* FrRb₂I₂Br in #8: HLE16 ε∞ (isotropic average) 2.194, zero-frequency electronic refractive index (directional average) 1.481
* HfSiO4 in P63mc: r²SCAN ΔEf -3.23 eV/atom; vs experiment: HfSiO4 (hafnon (zircon structure), I41/amd): formation enthalpy -3.5422 eV/atom (298 K, drop solution calorimetry)
* CuZn₂Ge in #25: PET-OMAD-S (machine-learned potential) (remark: doubtful: it relaxed to a cell whose proportions differ from the given one's by over 8%) volume 14.5 Å³ per atom
* AcAlTe2 in P21/m: r²SCAN mean shortest distance from Al to any other atom 2.689 angstrom
* AlGa₂PAs₂ in #119, +3% uniaxial deformation along [100], cell otherwise fixed: r²SCAN average nearest-neighbour interatomic distance 2.432 angstrom, shortest P–X distance (X in the first shell) 2.398 angstrom, longest P–X distance (X = first-shell neighbor) 2.427 angstrom
* Sr2Mg2ZnAg3Si4 in Cm: PET-MAD-S 1.6 (machine-learned potential) bulk modulus B 60 GPa
* Mg₂Sc₆O in #225: WC calculated energy gap 0.00 eV
* Ti₂CuPb in #123: GGA-PBEsol Debye temperature from elastic constants 310.4 K
* TaNbV₃ in #8, under 6 GPa: HSE12s DOS within ~0.2 eV of EF 0.968 states/eV per atom
* Fe₆Al₃VSi₂ in #65, under uniaxial strain of +1.6% in the [001] direction: PET-OMat-S (machine-learned potential) volume 11.3 Å³ per atom
* ordered BaSe₀.₅S₀.₅ in #123: GGA-PBEsol calculated energy gap 1.91 eV
* Ti₃Ir₂CuGaAl₂ in #38: r²SCAN calculated energy gap 0.00 eV
* Y4Se3OF4 in I4mm: GGA-PBEsol CBM effective mass 0.32 mₑ
* In₃Ga₄SbAs₆ in #8: HSE volume 26.0 Å³ per atom
* InGaAlAs₃ in #9: r²SCAN (remark: without LO-TO splitting) top zone-centre optical mode 355 cm⁻¹
* chalcopyrite magnesium silicon arsenide: GGA-PBEsol a 5.937 angstrom, c lattice constant 10.62 angstrom, density ρ 3.590 g cm⁻³, average nearest-neighbour interatomic distance 2.425 angstrom; vs experiment: a = 5.908, c = 10.6 Å